Calculated properties

Formula	Symmetry	System	Functional	Remark	Result	experiment
orthorhombic Hf3MnN	#63	V(Hf)^× (site 1 of 2), 30-atom cell, from the pure elements	HSE06	doubtful: it includes the strain energy of another functional's geometry	ΔE_f -3.10 eV	-
CaTi2O4	Cmcm	Fe substituting for Ti, 1 in 12	PBEsol	-	DOS within ~0.4 eV of E_F 0.390 states/eV per atom; spin polarization P close to the Fermi level -14.69 %; M_tot per cell 2.238 Bohr magnetons; largest local spin magnetic moment μ_spin 3.046 Bohr magnetons	-
orthorhombic BaAg5Zn2	#71	-	N12	-	DOS within ~0.2 eV of E_F 0.425 states/eV per atom	-
Rb2CoSe2	Ibam	neutral Se vacancy, 30-atom cell	r2SCAN	not the ground state	calculated largest energy gap near the Fermi level 0.835 eV; calculated energy separation between the highest filled and lowest empty states 0.835 eV	-
Ag3Cu4	R3	Li substituting for Cu (site 1 of 2), 12.5% Li	HSE12s	doubtful: the k-mesh, or the interpolation on it, may be too coarse	DOS within ~0.4 eV of E_F 0.246 states/eV per atom	-
Mg2Cd3S5	Imm2	(100) surface, 8.1 Å film	HSE06	-	⟨d_NN⟩ 2.431 Å; vertical distance between the film's topmost and bottommost nuclei 6.582 Å; separation of the closest pair of atoms 2.366 Å	-
chalcopyrite copper aluminium disulphide	-	Se(Cu), 1 in 8	HSE06	-	calculated largest energy gap near the Fermi level 2.498 eV; calculated energy separation between the highest filled and lowest empty states 0.000 eV	undoped CuAlS2 (I-42d): band gap = 3.5 eV (optical absorption and thermoreflectance)
trigonal SbTeCl	#156	Te(Cl)^×, 27-atom cell, from the pure elements	vdW-DF-C09	doubtful: it includes the strain energy of another functional's geometry	ΔE_f 1.91 eV	-